Computed values

Hf5Si3 (P63/mcm), V substituting for Si, 1 in 12 / r²SCAN / length of lattice vector a: 7.868 Å / unit-cell edge length c: 5.516 Å / average distance from the dopant site to its 11 nearest neighbors: 2.849 Å / change in cell volume per atom: 0.765 %
CsRbIn2O2 (Cm) / optB86b-vdW / calculated band-gap energy: 0.81 eV
rhombohedral LaGaO3 (R-3c) / HSE06 / calculated maximum gap around the Fermi energy: 5.541 eV / calculated E_LUMO − E_HOMO: 5.541 eV [experiment: LaGaO3 (Pnma): band gap 4.4 eV]
Ba3SrPt4In8 (Cm) / PBEsol / V/N: 25.3 A^3/atom
BaAl2O4 (P6322), cadmium substitutional on aluminum (Cd_{Al}), 1 in 12 / HSE06 / calculated maximum gap around the Fermi energy: 4.414 eV / calculated E_LUMO − E_HOMO: 0.000 eV / net spin magnetization integrated over the cell: 1 Bohr magnetons / maximum local spin moment: 0.204 Bohr magnetons [experiment: BaAl2O4 (P63): optical gap 6.5 eV (roughly, at 10 K, by ultraviolet excitation spectroscopy, on a powder)]
Ca2Au8Sn (P-1), neutral Ca interstitial, 33-atom cell / r²SCAN (remark: doubtful: the cell, or its vacuum, may be too small for this result) / DOS near E_F (about ±0.4 eV): 0.287 states/eV per atom
CaLa2Zn (110) (P4mm), 10.3 Å film / rev-vdW-DF2 / DOS near E_F (about ±0.2 eV): 1.160 states/eV per atom
Be2Re (P63/mmc) / PBEsol / DOS near E_F (about ±0.4 eV): 0.312 states/eV per atom
Sc4HfN4 (R-3m) / PBEsol / length of lattice vector a: 3.179 Å / unit-cell edge length c: 39.06 Å / calculated density: 6.037 g/cm³ / average distance from each atom to its closest neighbor: 2.203 Å / separation of the closest pair of atoms: 2.157 Å
FeRhPdZn (110) (F-43m), 6.3 Å film / HISS / work function: 4.42 eV
Fe3Ir (Pmmn), (100) surface, 8.0 Å film / LDA (remark: doubtful) / net magnetic moment μ: 0.44 μ_B/atom
Zr2Sn3S5Se5 (P3m1), neutral missing zirconium atom (v_{Zr}) (next to 3 S and 3 Se), 45-atom cell / r2SCAN0 / calculated maximum gap around the Fermi energy: 1.831 eV / calculated E_LUMO − E_HOMO: 1.831 eV